Simulation summary

GaPb15S8Te8 (space group Cm)
functional: HSE06
calculated largest energy gap near the Fermi level: 0.254 eV
calculated electronic gap between occupied and empty levels: 0.000 eV

NbW2ReSe8 (space group Imm2), neutral Se vacancy defect (site 2 of 4), 24-atom cell
functional: N12-SX
calculated largest energy gap near the Fermi level: 0.471 eV
calculated electronic gap between occupied and empty levels: 0.471 eV

orthorhombic perovskite YGaO3
functional: HSE06
calculated largest energy gap near the Fermi level: 5.830 eV
calculated electronic gap between occupied and empty levels: 5.830 eV

CaZrTi2O7 (space group C2), neutral O self-interstitial, 33-atom cell
functional: LDA
calculated largest energy gap near the Fermi level: 3.236 eV
calculated electronic gap between occupied and empty levels: 3.236 eV

La2STe2 (space group Cmc2_1)
functional: TM
calculated largest energy gap near the Fermi level: 1.310 eV
calculated electronic gap between occupied and empty levels: 1.310 eV

Rb2TeSe2 (space group Cc), neutral Rb vacancy defect (7-fold site), 30-atom cell
functional: PBEsol
calculated largest energy gap near the Fermi level: 0.692 eV
calculated electronic gap between occupied and empty levels: 0.000 eV

MgBi2O6 (space group P4_2/mnm), Zn-on-Bi substitution, 1 in 8
functional: HSE06
remark: doubtful: the cell isn't fully relaxed
calculated largest energy gap near the Fermi level: 1.251 eV
calculated electronic gap between occupied and empty levels: 1.251 eV
total magnetic moment per cell: 3 Bohr magnetons
maximum site-projected spin moment: 0.850 Bohr magnetons
measured: undoped MgBi2O6 (P42/mnm): optical gap 1.8 eV (diffuse reflectance)

Pb6SnSe4Te3 (space group Cm), neutral Te antisite on the Se site (site 2 of 4), 42-atom cell
functional: HISS
calculated largest energy gap near the Fermi level: 0.708 eV
calculated electronic gap between occupied and empty levels: 0.708 eV

ZnTe (space group F-43m)
functional: r²SCAN+D3(BJ)-ATM
calculated largest energy gap near the Fermi level: 1.862 eV
calculated electronic gap between occupied and empty levels: 1.862 eV
measured: band gap 2.26 eV (cubic, 300 K)

In4Ga4Se5Te3 (space group Pm)
functional: PBEsol+D3(BJ)
calculated largest energy gap near the Fermi level: 0.345 eV
calculated electronic gap between occupied and empty levels: 0.345 eV

RhTeBr, 2D sheet
functional: PBEsol
calculated largest energy gap near the Fermi level: 0.584 eV
calculated electronic gap between occupied and empty levels: 0.584 eV

Sc6Al2PO11 (space group P1), far pair
functional: HSE06
calculated largest energy gap near the Fermi level: 2.986 eV
calculated electronic gap between occupied and empty levels: 2.986 eV

CaAl2O4 (space group P21/m), Ag substituting for Ca, 1 in 4
functional: HSE06
calculated largest energy gap near the Fermi level: 3.609 eV
calculated electronic gap between occupied and empty levels: 2.106 eV
total magnetic moment per cell: 1 Bohr magnetons
maximum site-projected spin moment: 0.491 Bohr magnetons

InGa6Sb7 (space group P1), B-on-Ga substitution (site 1 of 3), 1 in 12
functional: HISS+SOC
calculated largest energy gap near the Fermi level: 0.924 eV
calculated electronic gap between occupied and empty levels: 0.924 eV

InGaS3 (space group P61)
functional: HSE06
calculated largest energy gap near the Fermi level: 3.168 eV
calculated electronic gap between occupied and empty levels: 3.168 eV
measured: band gap 2.73 eV (imaging spectroscopic ellipsometry)

HfGe4SiN8 (space group R3m), neutral Ge vacancy defect (4-fold site), 28-atom cell
functional: HSE06
remark: doubtful
calculated largest energy gap near the Fermi level: 1.863 eV
total magnetic moment per cell: 0.500 Bohr magnetons
maximum site-projected spin moment: 0.506 Bohr magnetons